Within HISS, TlInZnSiTe4 in I222, orthorhombic (+1% uniaxial strain along [100]) (remark: without LO-TO splitting) is found to have a highest phonon wavenumber at q = 0 (without LO–TO splitting) of 371 1/cm.

YAlWO6 in P312, trigonal was studied in GGA-PBEsol, where its static relative permittivity equals 24.

Within r2SCAN meta-GGA, L12 TiAl3 in Pm-3m (-0.5% biaxial strain in the (001) plane) (remark: without LO-TO splitting) is found to have a highest phonon wavenumber at q = 0 (without LO–TO splitting) of 366 1/cm.

Cd5ZnSSe5 in R3 (-1% biaxial strain in the (0001) plane) was studied in MGGAC, where its calculated Eg equals 2.0 eV.

Within r²SCAN+D3(BJ)-ATM, Be2Ru in P63/mmc, hexagonal is found to have a density of states within about 0.4 eV of the Fermi energy of 0.596 states/eV per atom.

Within mTASK, MgSiSb2 in I-42d is found to have a calculated direct gap Eg,dir of 2.023 eV.

Pd3AgCu2 in P-3m1 (+2.4% shear strain between [11-20] and [0001]) was studied in r²SCAN+SOC, where its density of states within about 0.2 eV of the Fermi energy equals 0.449 states/eV per atom.

Within HSE06+D3(BJ), Pt2ZrTiS4Se4 in C2/m (on the lattice of Hf2ZrTiS4Se4) is found to have a calculated Eg of 0.8 eV.

Ni3In2Bi in P6/mmm was studied in HISS, where its softest optical mode frequency at q = 0 (negative if unstable) equals 46.07 1/cm.

LiCo2Si in Fm-3m was studied in AM05, where its calculated Eg equals 0.0 eV.

Al2O3 in P63/mmc, hexagonal (at 8 GPa) was studied in DFT-LDA, where its cell volume per atom equals 9 Å³/atom. Experiment gives Al2O3 (R-3c) at ambient pressure a volume of 8.50 Å³/atom (diffraction).

HfMg5 in P2/m, monoclinic was studied in r²SCAN+rVV10, where its density of states within about 0.4 eV of the Fermi energy equals 0.577 states/eV per atom.

ordered Cd0.25Zn0.75S0.75Te0.25 in P3m1, trigonal (at 1 GPa) was studied in HSE06 hybrid DFT (remark: without LO-TO splitting), where its highest phonon wavenumber at q = 0 (without LO–TO splitting) equals 338 1/cm.

Within r2SCAN meta-GGA, Mn2B in I4/mcm is found to have a softest optical mode frequency at q = 0 (negative if unstable) of 230.2 1/cm.

SnPt2S2Se4 in C2/m, monoclinic was studied in r²SCAN+D3(BJ), where its softest optical mode frequency at q = 0 (negative if unstable) equals 72.05 1/cm.

Within AM05, NiPtCuAl in Pmmm, orthorhombic is found to have a ΔHf of -0.6 eV/atom.